Calculated properties

Crystal	Symmetry	Case	Method	Remark	Result	expt.
hafnium tantalum chromium carbide (HfTaCr2C4)	R-3m, #166	-	PET-OMat-S (machine-learned potential)	-	ΔEf -0.27 eV atom⁻¹	-
NbCuAl intermetallic	Imma, #74	at the lattice parameters of ZrCuAl	r²SCAN	-	shear modulus (VRH average) 75.66 GPa; Hill-averaged Young's modulus 181.3 GPa; Poisson's ratio νH in the Hill approximation 0.198; isotropic aggregate VP 5.672 km/s; transverse wave speed cT in a polycrystalline solid 3.479 km/s; ΘD (elastic) 451.4 K	-
Sc4In3N7	I4/mmm	I4/mmm order with 57% unlike pairs	r²SCAN	-	cell volume per atom 12.0 A^3/atom	-
lanthanum platinum oxide (La4PtO8)	Cmmm, #65	under 3 GPa pressure	r2SCAN+D3(BJ)-ATM	-	effective mass of electrons 0.58 m₀	-
CaIrGaSn intermetallic	Cmc21, #36	under 1 GPa pressure	GGA-PBEsol	-	cell volume per atom 19.9 A^3/atom	-
sodium niobium oxide (Na3NbO8)	I-42m, #121	-	r²SCAN	-	cell volume per atom 12.2 A^3/atom	-
lead monoxide	Pmn21, #31	-	HSE06	-	calculated bandgap energy 2.55 eV	PbO (P4/nmm): band gap = 1.94 eV (300 K, optical absorption)
monoclinic KO3Cl	P21/m	-	LDA	doubtful: it includes the strain energy of another functional's geometry	ΔEf -1.04 eV atom⁻¹	formation enthalpy = -93.5 kcal/mol (monoclinic, 298 K)
AgH4WNS4	I-4, #82	-	HSE06+D3	-	calculated bandgap energy 2.54 eV	-
cobalt germanide (Co5Ge3)	Cmmm, #65	-	r²SCAN	-	net magnetization 0.22 μB per atom	-
1:2 ordered perovskite barium magnesium tantalate	-	under 3 GPa pressure	HISS	-	effective mass of electrons 0.65 m₀	-
Co5Ti6 intermetallic	Immm, #71	-	r2SCAN+rVV10	-	electronic DOS in a window of about ±0.4 eV centered on the Fermi energy 1.123 states/eV per atom	-
Mn3Si2Te6	P-31c	at 6 GPa	GGA-PBEsol	not the ground state	dilatation ΔV/V -15.81 %	-
palladium cobalt germanide (PdCo2Ge2)	P4/mbm, #127	-	MACE-MPA-0 (machine-learned potential)	-	elastic modulus C44 40.59 GPa; Poisson's ratio νH in the Hill approximation 0.353; isotropic aggregate VP 4.818 km/s; transverse wave speed cT in a polycrystalline solid 2.295 km/s; ΘD (elastic) 328.6 K	-
pentaniobium trisilicide	I4/mcm, #140	-3.6% (110) biaxial strain, out-of-plane dimension fixed	HSE06	-	calculated bandgap energy 0.00 eV	unstrained Nb5Si3 (I4/mcm): band gap = 0 eV (metallic, no gap)
Mg3Y3RhCuZn	P-62m, #189	-	r²SCAN	-	calculated bandgap energy 0.00 eV	-
ordered Sn0.5Si2.5N4	I-4, #82	at the lattice parameters of GeSi5N8	GW (G₀W₀@r2SCAN)	-	calculated minimum direct energy gap 5.552 eV	-
Sc2TiPd intermetallic	P4/mmm, #123	at the lattice parameters of Sc2ZrPd	LDA	-	calculated bandgap energy 0.00 eV	-
LiLuNiPb intermetallic	F-43m, #216	+1.5% (001) biaxial strain, out-of-plane dimension fixed	rev-vdW-DF2	doubtful: the gap is so narrow that the bands may be inverted	effective mass of electrons 0.64 m₀	-
C5H5NSe3	P-1, #2	at the lattice parameters of C5H5NTe3	rVV10	-	lowest Γ-point phonon frequency excluding acoustic modes (imaginary reported as negative) 17.09 cm-1	-
Pt4GeTe5	R-3m, #166	+1.2% (11-20) biaxial strain	PET-OMat-S (machine-learned potential)	-	cell volume per atom 22.8 A^3/atom	-
C2H3HgClN	P21/m	-	r2SCAN+rVV10	-	cell volume per atom 12.9 A^3/atom	-
Mn3Fe3Co2Ni2 intermetallic	P4mm, #99	-2.25% (001) biaxial strain	SevenNet-l3i5 (machine-learned potential)	-	ΔE vs. the undeformed cell 8.421 meV/atom; mean in-plane stress σ∥ (positive = tensile) -6.886 GPa	-
ordered ZrS1.5Se0.5	Pm, #6	-	revTPSS	doubtful: it includes the strain energy of another functional's geometry	ΔEf -1.54 eV atom⁻¹	-
HfZr4Hg intermetallic	P4/mmm, #123	at the lattice parameters of HfZr4Zn	PET-OMat-S (machine-learned potential)	-	bulk modulus B0 109 GPa	-
Hf6NO	R-3, #148	-	LAK	-	electronic DOS in a window of about ±0.4 eV centered on the Fermi energy 0.418 states/eV per atom	-
C4H12CuN2O4	P21/c, #14	under 2 GPa pressure	HSE06+D3	doubtful: two programs disagree under rVV10	effective mass of electrons 4.74 m₀	-
nickel telluride (Ni2Te)	P63/mmc, #194	-	r²SCAN	-	elastic modulus C33 153.4 GPa; elastic modulus C44 50.08 GPa; Poisson's ratio νH in the Hill approximation 0.390; isotropic aggregate VP 4.317 km/s; transverse wave speed cT in a polycrystalline solid 1.834 km/s; ΘD (elastic) 247.5 K	-
TiNb2Al intermetallic	P42/mmc, #131	at the lattice parameters of TiNb2Sn	PBEsol+DMFT	-	maximum long-time d-shell magnetic moment in the paramagnetic phase 0.317 μ_B; largest equal-time local magnetic moment of any d shell 1.765 μ_B; mass enhancement m*/m 1.204	-
Mg4Ta2Ni3Pd3	P4/mmm	-	PET-OMat-S (machine-learned potential)	-	cell volume per atom 15.2 A^3/atom	-
Ag5Au2	I4/mmm	+2% biaxial strain in the (100) plane	HISS	-	calculated bandgap energy 0.00 eV	-
lanthanum rhodium oxide (LaRh2O6)	P-31m, #162	+1.2% (10-10) biaxial strain	GGA-PBEsol	-	calculated bandgap energy 0.00 eV	-